Computed values

When Mn3FeSi [P213] is calculated with r2SCAN meta-GGA, the formation enthalpy is -0.18 eV/atom. We ran r2SCAN meta-GGA on Rh3PdAl3 [No. 148] and found that its volume is 13.5 Å³/atom. When Mn2(OH)3Br [No. 166] is calculated with GGA-PBE, the maximum local magnetic moment is 4.18 Bohr magnetons, the saturation magnetisation μ_0M_s is 0.00 T and the energy change from FM to the most stable non-FM ordering is -39 meV per magnetic atom. When Ag3BiS3 [No. 2] is calculated with r²SCAN+D4, the formation enthalpy is -0.24 eV/atom. When PrGaAl [P-6m2] is calculated with r2SCAN meta-GGA, the formation enthalpy is -0.69 eV/atom. Experimentally, SrSi2 (I41/amd) has a volume of 22.63 Å³/atom (diffraction). When β-strontium disilicide is calculated with r2SCAN meta-GGA, the volume is 22.7 Å³/atom. When IrPS [P213] is calculated with r2SCAN meta-GGA, the net magnetization is 0.00 μB per atom. We ran r2SCAN meta-GGA on BaFeSi [P63/mmc] and found that its net magnetization is 0.00 μB per atom.